DFT results

At the vdW-DF level, MgCd2O3 in #156 shows a computed lowest direct band-gap energy E_dir of 0.466 eV.
According to AM05, TaMnRu2 in #123 (remark: doubtful: it includes the strain energy of another functional's geometry) has a formation energy per atom of -0.18 eV per atom.
At the r²SCAN+D3(BJ) level, VMoSSe3 in P3m1 (on the lattice of TaMoSSe3) (remark: without LO-TO splitting) shows a highest phonon wavenumber at q = 0 (without LO–TO splitting) of 424 cm^-1.
According to TPSS, CsRbLi4F6 in #65 has a computed lowest direct band-gap energy E_dir of 7.394 eV.
At the MACE-MPA-0+D3(BJ) (machine-learned potential) level, CeNI in #129 shows a lowest q = 0 optical phonon frequency ν_opt (minus sign if imaginary) of 57.21 cm^-1.
According to DFT-HSE06, HfCrSi2C4 in P3m1 has a CBM effective mass of 0.30 m0.
According to vdW-DF2, MgIn2ZnF6 in #225 has a formation energy per atom of -2.73 eV per atom.
According to DFT-r2SCAN, LiLu2O3H in #71 has a CBM effective mass of 0.44 m0.
At the HSE06+D3 level, CuAu-ordered CuAlSe2 (uniaxial strain ε = -1.6% along [110]) (remark: doubtful: the cell may not be fully relaxed) shows an atomic volume of 21.6 A^3/atom. When unstrained CuAlSe2 (I-42d) is measured, the volume is 21.54 Å³/atom (diffraction).
According to DFT (LDA), Cs2MgBrClI2 in #71 has a Debye temperature from elastic constants of 125.2 K.
According to DFT (LDA), Ruddlesden–Popper Sr3Ti2O7 in I4/mmm has a computed bandgap energy of 1.86 eV. When it is measured, the band gap is 3.22 eV (powder, photoelectrochemical photocurrent spectrum).
At the DFT-r2SCAN level, Rb2AuH5 in #107 ((001) biaxial strain, ε = +2.4%) (remark: without LO-TO splitting) shows a highest phonon wavenumber at q = 0 (without LO–TO splitting) of 2071 cm^-1.
At the DFT-r2SCAN level, AlVO4 in #12 (remark: without LO-TO splitting) shows a highest phonon wavenumber at q = 0 (without LO–TO splitting) of 982 cm^-1.
According to PET-MAD-S 1.6 (machine-learned potential), LiCuInAlTe4 in #82 (+3% strain along [110], no Poisson relaxation) has an energy difference ΔE with respect to the unstrained lattice of 5.069 meV/atom and a uniaxial normal stress (compression negative) of 1.785 GPa.
At the RS-DDH level, SrSnN2 in #122 (with the lattice vectors of CaSnN2) shows a computed bandgap energy of 2.96 eV.
At the DFT (LDA) level, W2TiSiC4 in #156 ((0001) biaxial strain, ε = +1%) shows a DOS within ~0.2 eV of E_F of 0.485 states/eV per atom.
According to HSE06+D3(BJ), AsPS3 in #7 (remark: doubtful: it includes the strain energy of another functional's geometry) has a ΔE_mix vs. P21/c As2S3 and P21/c P2S3 of -3.107 meV/atom.
At the DFT-r2SCAN level, Hf3TaC in Pm-3m shows a density ρ of 13.34 g/cm³, a nearest-neighbor distance averaged over all atoms of 2.432 Å, a lattice parameter a of 4.493 Å and a mean C-site bond distance (CN = 6) of 2.246 Å.
At the DFT-PBEsol level, CaPdN in #131 shows a DOS within ~0.2 eV of E_F of 0.430 states/eV per atom, a Drude ħω_p (rms average over x, y and z) of 4.352 eV, a Drude plasma frequency for light polarized in the basal plane of 5.266 eV, a bulk resistivity × MFP, directional mean of 14.09 10⁻¹⁶ Ω m² and an ab-plane ρ × λ of 9.578 10⁻¹⁶ Ω m².
At the optB88-vdW level, 1T-TaS2 (uniaxial strain ε = +3.6% along [11-20]) shows a computed bandgap energy of 0.00 eV.
At the r²SCAN+rVV10 level, Ta3AlB8 in #191 (remark: doubtful: it includes the strain energy of another functional's geometry) shows a formation energy per atom of -0.52 eV per atom.
At the DFT-PBEsol level, Zr2ZnN in #63 shows an atomic volume of 15.2 A^3/atom.
According to TM, CsRbHfBr6 in I-4 (remark: doubtful) has a CBM effective mass of 1.40 m0.
At the DFT-HSE06 level, V2NbSi2 in #127 shows a formation energy per atom of -0.61 eV per atom.
According to DFT-r2SCAN, NaBC in #187 has an elastic tensor component C13 of 4.23 GPa, an elastic tensor component C33 of 234.0 GPa, an elastic tensor component C44 of 52.55 GPa, a Hill-averaged Poisson ratio of 0.179, a polycrystalline longitudinal sound velocity of 10.60 km s⁻¹ and a transverse sound velocity v_t of the polycrystalline aggregate of 6.625 km s⁻¹.
At the PBEsol+SOC level, GdTeSe2O in #129 (under +1.2% shear between [100] and [001]) shows a DOS within ~0.2 eV of E_F of 0.144 states/eV per atom, a maximum spin magnetic moment on a single atom of 6.732 Bohr magnetons and a maximum absolute site-resolved orbital moment m_orb of 0.022 Bohr magnetons.
According to DFT-PBEsol, K4Cu4Se3S in #44 has a formation energy per atom of -0.67 eV per atom.
According to DFT-PBEsol, Mg3HgO4 in #65 has an atomic volume of 10.8 A^3/atom.
According to HSEsol, CrPt4 in #87 (remark: not the ground state) has an atomic volume of 14.7 A^3/atom.
At the DFT-PBEsol level, V3CrRu4 in Im-3m shows an atomic volume of 13.1 A^3/atom.
According to LAK, FeAlGe in P4/nmm (+6.75% shear strain between [110] and [001]) has a DOS within ~0.2 eV of E_F of 0.475 states/eV per atom.
According to PET-OMAD-S (machine-learned potential), CdMg2SeTe2 in I-4m2 has a lowest q = 0 optical phonon frequency ν_opt (minus sign if imaginary) of 37.65 cm^-1.